MnHgCl6 in No. 12 was studied in HSE06, where its computed E_g equals 1.39 eV. Within OFR2, PbHgZnTe3 in I4mm (at 2 GPa) is found to have a computed E_g of 0.00 eV. Cd5HgS4Te2 in No. 156 was studied in HSE06, where its computed E_g equals 0.49 eV. W3Si2 in No. 127 ((001) in-plane biaxial strain of +2%, no out-of-plane cell relaxation) was studied in HISS+SOC, where its computed E_g equals 0.00 eV. Within HSE06, In2Ru2LaB in No. 123 is found to have a computed E_g of 0.00 eV. GaAlPAs in Pmm2 (at 6 GPa) was studied in HSE06, where its computed E_g equals 1.76 eV. Al3S4 in C2/m was studied in rVV10, where its computed E_g equals 0.00 eV. Within evGW0@r2SCAN, Ga2TeSe in No. 46 is found to have a computed E_g of 0.63 eV. Measurements on GaTe0.5Se0.5 (alloy, monoclinic, C2/m) find a band gap of 1.8 eV (nanostructure, photoluminescence). layered perovskite strontium pyroniobate in No. 36 (-3% [100] uniaxial strain) was studied in r2SCAN0, where its computed E_g equals 5.48 eV. Experiment gives unstrained Sr2Nb2O7 (layered perovskite, Cmc21) a band gap of 3.9 eV. Within r2SCAN, copper germanium sulphide in No. 44 ((001) in-plane biaxial strain of +1.5%) is found to have a computed E_g of 0.00 eV. In the lab, unstrained Cu2GeS3 (Cc) shows a band gap of 1.65 eV (powder, 295 K, quantum-efficiency edge). Within DD-RSH-CAM, B4P3As in No. 121 (-3% [001] uniaxial strain) is found to have a computed E_g of 1.32 eV. Mg4Se2I3Br in No. 8 was studied in HISS, where its computed E_g equals 3.87 eV. C18H4F4N4S4 in P-1 (at 3 GPa) was studied in r2SCAN+D3(BJ), where its computed E_g equals 0.98 eV. A 2D sheet of indium(II) selenide (uniaxial Δa/a_0 = +1.6%, with a the shortest lattice vector) was studied in PBE0@PBE, where its computed E_g equals 2.74 eV. 4H-zinc monosulfide ((11-20) in-plane biaxial strain of +1%, no out-of-plane cell relaxation) was studied in GW (G0W0 from r2SCAN), where its computed E_g equals 3.40 eV. Measurements on unstrained ZnS (4H, P63mc) find a band gap of 3.85 eV. Within vdW-DF3-opt2, RhTi2 in No. 139 (at 5 gigapascals) is found to have a computed E_g of 0.00 eV. Experimentally, RhTi2 (phase not stated) at ambient pressure has a band gap of 0 eV (a metal, no gap). Within HSE06+D3, C4H10Se in No. 1 ((010) in-plane biaxial strain of +1.5%, no out-of-plane cell relaxation) is found to have a computed E_g of 4.85 eV. Within HSE06, CdHgZn2Te4 in Pm (Pm order with 46% unlike pairs) is found to have a computed E_g of 1.27 eV. Pb2SrBa3O8 in No. 38 (in the unit cell of Ba3SrSn2O8) was studied in LDA, where its computed E_g equals 1.54 eV. Within DD-r2SCANH, YLa3Mg2O8 in No. 38 is found to have a computed E_g of 4.75 eV. Within HSE06, BaAgSn6 in P4/mmm is found to have a computed E_g of 0.00 eV. Within B1WC, HfSeTe in No. 24 is found to have a computed E_g of 2.10 eV. Sr2ZrPt3Sb4 in P-4m2 (-1.2% biaxial strain in the (001) plane) was studied in HSE06, where its computed E_g equals 0.00 eV. rhombohedral BiBa2SbO6 ((0001) in-plane biaxial strain of +1%) was studied in vdW-DF2, where its computed E_g equals 1.63 eV.